First-principles data

formula & symmetry & theory & result & expt. \\
\hline
Cu2GeSTe2 & Imm2 & r²SCAN & electronic DOS in a window of about ±0.2 eV centered on the Fermi energy 0.256 states/eV per atom & - \\
lanthanum gallium oxide (LaGaO₃) & Imma & HSE & computed smallest valence-to-conduction band gap at the same k-point 5.344 eV & LaGaO3 (Pnma): band gap 4.4 eV \\